Calculated properties

PBEsol gives MgLuNS (space group P4/mmm) an electron effective mass m* of 0.28 m_0.

r2SCAN gives ZrHf2Ru3 (space group P4/mmm) a near-Fermi-level density of states (DOS, window half-width ≈ 0.2 eV) of 0.203 states/eV per atom, a direction-averaged ω_p of 4.335 eV, an ω_p (basal plane) of 4.376 eV, an intraband plasma energy for polarisation parallel to the c axis of 4.251 eV, a directionally averaged resistivity–mean free path product of 21.06 10⁻¹⁶ Ω m² and an in-plane ρλ product of 20.70 10⁻¹⁶ Ω m².

AFQMC gives B3 quicklime an average volume per atom of 17.9 A^3/atom. When CaO (Fm-3m) is measured, the volume is 13.91 Å³/atom (diffraction).

HSEsol gives Sn3S5Se (space group P31m) a calculated lowest direct band-gap energy E_dir of 2.230 eV.

PET-OMAD-S (machine-learned potential) predicts that Sc4PSe3 (space group Pm-3m) has a lowest ω_opt(Γ) (< 0 if imaginary) of 77.11 cm⁻¹.

LAK predicts that ZnAlPS (space group R3m) has an electron effective mass m* of 0.39 m_0.

HSE06 gives strontium aluminate (space group Pnma) a calculated band gap E_g of 6.27 eV. In the lab, SrAl2O4 (P21) shows a band gap of 6.5 eV.

SevenNet-l3i5 (machine-learned potential) gives NbTaV (space group Imma) (+1.5% shear strain between [100] and [001]) (remark: without LO-TO splitting) a highest Γ-point phonon frequency of 283 cm⁻¹.

DSH predicts that InGa2P3 (space group Cmc21) (-2.4% biaxial strain in the (100) plane) has a calculated band gap E_g of 2.00 eV.

PBEsol gives CaAu2Se2 (space group P-3m1) (on the lattice of CaAg2Se2) (remark: without LO-TO splitting) a highest Γ-point phonon frequency of 171 cm⁻¹.

PBEsol gives TiAlSe (space group P4/nmm) (on the lattice of ZrAlSe) a calculated band gap E_g of 0.00 eV.

PBEsol gives CdHfN2 (space group I-42d) (on the lattice of ZnHfN2) an ε_s of 10.5.

HSE06 gives RhIn2 (space group I4/mcm) an average volume per atom of 20.1 A^3/atom.

PBEsol predicts that silica (space group P21/c) has an average volume per atom of 14.8 A^3/atom. In experiments on SiO2 (P3221), the volume is 12.54 Å³/atom (diffraction).

PBEsol gives LaRhPdAu (space group Pmmm) a Poisson's ratio (Voigt–Reuss–Hill average) of 0.332, a longitudinal sound velocity v_l (polycrystalline) of 4.075 km/s, a S-wave velocity of the polycrystalline material of 2.043 km/s and a Θ_D (elastic) of 259.5 K.

r2SCAN gives wolframite-type scandium tantalate a length of lattice vector a of 4.816 Å, a lattice parameter b of 5.703 Å, a length of lattice vector c of 5.125 Å, a ρ_calc of 6.842 g/cm3, an avg. NN distance r_NN of 1.957 Å and a conventional unit-cell parameter β of 91.43 degrees.

optPBE-vdW predicts that AgAl4 (space group C2/m) has a near-Fermi-level density of states (DOS, window half-width ≈ 0.2 eV) of 0.359 states/eV per atom.

r2SCAN gives HfNb (space group Fd-3m) an average volume per atom of 19.9 A^3/atom.

HSE06 gives ordered Mg0.5Hg0.5C2N2S2 (space group I-4) a calculated lowest direct band-gap energy E_dir of 3.926 eV.

PBEsol+D3(BJ)-ATM gives Al3InPAsSb2 (space group Amm2) a lowest ω_opt(Γ) (< 0 if imaginary) of 45.62 cm⁻¹.

r2SCAN gives δ-AuSn an in-plane ρλ product of 10.46 10⁻¹⁶ Ω m² and a c-axis resistivity–mean free path product of 12.05 10⁻¹⁶ Ω m².

PET-MAD-S 1.6 (machine-learned potential) predicts that Ag2Tl2S3Se (space group C2) has a bulk elastic modulus of 50 GPa.

PBEsol gives NbAlCo4 (space group F-43m) a formation energy of -0.27 eV atom⁻¹.

HSE06 gives monoclinic yttria (space group C2/m) (+1.5% uniaxial strain along [100]) an average volume per atom of 13.8 A^3/atom. In experiments on unstrained Y2O3 (Ia-3), the volume is 14.81 Å³/atom (diffraction).